First-principles data

Q: What does LDA give for Sc3GaO6 (R3) (+1.2% uniaxial strain along [1-100])?
A: The mean atomic volume is 11 Å³ per atom.

Q: What does MS2 give for monoclinic Ga3AlNAs3 (Pm) (remark: doubtful: it includes the strain energy of another functional's geometry)?
A: The formation energy is -0.3 eV/atom.

Task: estimate the GGA-PBEsol result for W3Mo5 (C2/m) (+6.75% shear strain between [001] and [010]).
Answer: near-Fermi-level density of states (DOS, window half-width ≈ 0.2 eV) 0.561 states/eV per atom, energy difference ΔE with respect to the unstrained lattice 33.55 meV per atom and stress in shear 10.03 GPa

Task: estimate the GGA-PBEsol result for Fe3Mn6GeSi2 (P-3m1) (-0.75% biaxial strain in the (0001) plane).
Answer: total magnetic moment per atom 0.5 μ_B/atom

Task: estimate the LDA result for monoclinic IrNiGeSi (Pm) (remark: doubtful: it includes the strain energy of another functional's geometry).
Answer: formation energy -0.5 eV/atom

Task: estimate the PET-OMat-S (machine-learned potential) result for zincblende gallium arsenide.
Answer: mean atomic volume 24 Å³ per atom
Measurements on it find a volume of 22.59 Å³/atom (diffraction).

Q: What does GGA-PBEsol give for orthorhombic PtPdGeSi (Pmn2_1) (under uniaxial strain of -1% in the [001] direction)?
A: The near-Fermi-level density of states (DOS, window half-width ≈ 0.2 eV) is 0.251 states/eV per atom, the energy difference ΔE with respect to the unstrained lattice is 0.709 meV per atom and the uniaxial normal stress (compression negative) is -1.517 GPa.

Task: estimate the r²SCAN result for a 2D sheet of titanium disulfide (in the unit cell of ZrS2) (remark: without LO-TO splitting).
Answer: highest phonon wavenumber at q = 0 (without LO–TO splitting) 323 cm^-1

Task: estimate the rVV10 result for trigonal ordered GaTe0.25Se0.75 (P3m1) (under uniaxial strain of +1.5% in the [11-20] direction) (remark: without LO-TO splitting).
Answer: highest phonon wavenumber at q = 0 (without LO–TO splitting) 278 cm^-1

Task: estimate the PET-OMat-S (machine-learned potential) result for orthorhombic Ni2FeCo (Pmm2).
Answer: mean atomic volume 11 Å³ per atom

Q: What does GGA-PBE give for a 2D sheet of indium monosulfide (remark: without LO-TO splitting)?
A: The highest phonon wavenumber at q = 0 (without LO–TO splitting) is 280 cm^-1.

Task: estimate the PET-MAD-S 1.6 (machine-learned potential) result for trigonal Mo2NbN3 (P-3m1) (remark: without LO-TO splitting).
Answer: highest phonon wavenumber at q = 0 (without LO–TO splitting) 487 cm^-1

Q: What does GGA-PBEsol give for monoclinic Sr2MgB2Se6 (C2/m)?
A: The m_h* (harmonic average over directions) is 0.501 m_0.

Q: What does PET-OMat-S+D3(BJ) (machine-learned potential) give for TiSn3S7Se (P3m1) (-0.8% uniaxial strain along [1-100])?
A: The energy difference ΔE with respect to the unstrained lattice is 0.511 meV per atom and the uniaxial normal stress (compression negative) is -0.926 GPa.

Q: What does GGA-PBE give for hexagonal Ir2GaSn (P-6m2)?
A: The mean atomic volume is 18 Å³ per atom.

Q: What does GGA-PBE give for orthorhombic GeSiCSn (Pmm2)?
A: The lattice constant a is 3.271 Å, the lattice parameter b is 4.008 Å, the c is 5.635 Å, the ρ is 5.203 g/cc and the average nearest-neighbor distance is 2.135 Å.

Q: What does GGA-PBEsol give for LaNi2SnSi (I4mm)?
A: The near-Fermi-level density of states (DOS, window half-width ≈ 0.2 eV) is 0.757 states/eV per atom.

Task: estimate the GGA-PBE result for Li3LaPSb (P3m1) (remark: doubtful).
Answer: one-third of the trace of the high-frequency dielectric tensor 13.50 and static refractive index n(0) averaged over directions 3.675

Q: What does GGA-PBEsol give for SnHfS3 (Pnma) (-2% uniaxial strain along [010])?
A: The longest Hf bond length in the first coordination shell is 2.552 Å and the average transverse strain is 0.569 %.

Task: estimate the GGA-PBE result for trigonal Ti3CN2 (P-3m1) (in the unit cell of Hf3CN2).
Answer: ρλ figure of merit for c-axis transport 10.80 10⁻¹⁶ Ω m²

Task: estimate the GGA-PBEsol result for orthorhombic MnAg3 (Pmm2).
Answer: mean atomic volume 16 Å³ per atom

Q: What does PET-MAD-S 1.6 (machine-learned potential) give for monoclinic Ti5HfCN5 (Cm) (under uniaxial strain of -1% in the [100] direction)?
A: The mean atomic volume is 10 Å³ per atom.

Task: estimate the GGA-PBEsol result for monoclinic BST50 (Cm) (remark: without LO-TO splitting).
Answer: highest phonon wavenumber at q = 0 (without LO–TO splitting) 732 cm^-1

Q: What does GGA-PBE give for tetragonal Fe2PtNi9 (P4/mmm) (under uniaxial strain of -2% in the [100] direction)?
A: The computed bandgap is 0.0 eV.